1. La$_{2}$CF [#141]: r2SCAN meta-GGA density 6.53 g/cm³, energy above competing phases 85 meV/atom, cohesive energy 5.68 eV/atom, states at Fermi level 0.35 per eV per atom
2. malayaite (CaSnSiO$_{5}$): a calculation of effective masses (r2SCAN on HSE06's structure, without spin-orbit coupling) hole mass in the lightest direction 1.33 mₑ, hole mass in the heaviest direction 24.85 mₑ, holes' distance to the next band at their edge 0.46 eV, electrons' least distance to the next band, among the states near their edge 2.60 eV, holes' least distance to the next band, among the states near their edge 0.29 eV
3. NaAuSn intermetallic [#62]: r2SCAN with the coupling to phonons Sommerfeld coefficient γ in r2SCAN 2.25 mJ/(mol K²)
4. Sc$_{2}$CF$_{2}$ [#164]: HSE06 hybrid DFT computed band gap 1.85 eV
5. Mo3Zn [Pm-3n]: r2SCAN meta-GGA net moment 0.00 μB per atom
6. silver copper iodide (AgCuI$_{2}$) [#115]: r2SCAN+D4 density 5.76 g/cm³, energy above competing phases 26 meV/atom
7. Hg$_{6}$(PF$_{6}$)Te$_{4}$F$_{3}$ [#146], no spin: r2SCAN meta-GGA volume 29.6 Å³ per atom
8. lithium calcium silver antimonide (Li$_{2}$Ca$_{3}$AgSb$_{3}$) [#38]: HSE06 hybrid DFT computed band gap 1.24 eV
9. hafnium aluminum boride (Hf$_{3}$AlB$_{4}$) [#187]: r2SCAN meta-GGA computed band gap 0.00 eV
10. Sr2TaO4 [I4/mmm]: r2SCAN+rVV10, for the best-conducting or the mean polarisation energy of the lowest plasmon for the best-conducting or the mean polarisation 2.15 eV
11. calcium platinum nitride (Ca$_{2}$PtN$_{3}$) [#127]: a learned potential, on a structure that the potential relaxed and DFT didn't volume by a learned potential, on a structure that it relaxed and DFT didn't 14.81 Å³ per atom, formation energy by a learned potential, on a structure that it relaxed and DFT didn't -0.298 eV per atom, energy above rivals by a learned potential, on a structure that it relaxed and DFT didn't 261 meV per atom
12. Nb$_{2}$O$_{3}$I$_{2}$Br$_{2}$ [#5]: HSE06 hybrid DFT computed band gap 1.62 eV
13. barium aluminum fluoride (BaAlF$_{5}$) [#19]: r2SCAN meta-GGA electronic permittivity 2.21, lowest optical vibration at Γ 42 cm⁻¹, highest vibration at Γ, with the longitudinal shift 733 cm⁻¹
14. Li2AuIn2 [I41/amd]: phonons alone in r2SCAN, at 300 K mean free path of electrons at 300 K in r2SCAN 8.2 nm
15. Mg$_{2}$Rh$_{4}$TlSn intermetallic [#123]: r2SCAN meta-GGA net moment 0.00 μB per atom
16. UB2O6 [C2/c]: DFT (PBEsol) (remark: without LO-TO splitting) top optical phonon 1462 cm⁻¹
17. CdZnP$_{2}$S$_{6}$ [#146]: r2SCAN+rVV10 mean electron mass 0.33 electron masses
18. TmOI [#129]: vdW-DF-cx (remark: 4f moments left out) net moment 0.00 μB per atom
19. cesium potassium cobalt fluoride (Cs$_{2}$KCoF$_{6}$) [#225]: HSE06 hybrid DFT computed band gap 5.38 eV
20. rubidium lithium aluminum fluoride (Rb$_{2}$LiAlF$_{6}$) [#186]: r2SCAN meta-GGA volume 13.5 Å³ per atom
21. YRuB2 [Pnma]: r2SCAN, from the Fermi surface mean plasma frequency 2.14 eV
22. CsMnAuTe2 [Cmme]: HSE06 hybrid DFT computed band gap 2.51 eV
23. NbO2Br [P21/m]: HSE06+D3 computed least direct gap 2.87 eV, density 5.06 g/cm³, energy above competing phases -17 meV/atom
24. chalcopyrite CuGaTe2 [I-42d]: r2SCAN meta-GGA energy of formation -0.34 eV per atom [measured: formation enthalpy = -0.4358 eV/atom]
25. potassium thallium chloride (KTlCl$_{2}$) [#123]: r2SCAN, of the electrons alone, at long wavelengths birefringence 0.004, refractive index 1.816
26. lithium barium tin sulfide (Li$_{2}$BaSnS$_{4}$) [#121]: r2SCAN meta-GGA electronic permittivity 4.57, lowest optical vibration at Γ 87 cm⁻¹, highest vibration at Γ, with the longitudinal shift 402 cm⁻¹
27. LaCo4Si3P9 [R3]: r2SCAN meta-GGA net moment 0.00 μB per atom
28. zirconium titanium nitride (Zr$_{2}$TiN$_{3}$) [#164]: r2SCAN meta-GGA energy of formation -1.90 eV per atom
29. molybdenum oxide (MoO$_{3}$) [#4]: HSE06+D3 computed least direct gap 3.33 eV, density 4.38 g/cm³ [measured: MoO3 (Pnma): density = 4.7 g/cm³ (298 K); MoO3 (orthorhombic alpha-MoO3, Pnma): smallest direct gap = 3.2 eV (nanostructure, diffuse reflectance spectroscopy)]
30. Ag$_{2}$ZnTeI$_{2}$ [#156]: r2SCAN+rVV10 density 5.73 g/cm³, energy above competing phases 54 meV/atom, cohesive energy 2.56 eV/atom
31. Tl4BSe2SCl [Cm]: r2SCAN meta-GGA volume 29.8 Å³ per atom
32. SrCuThPS$_{2}$ [#63]: r2SCAN+rVV10 density 5.74 g/cm³, cohesive energy 5.38 eV/atom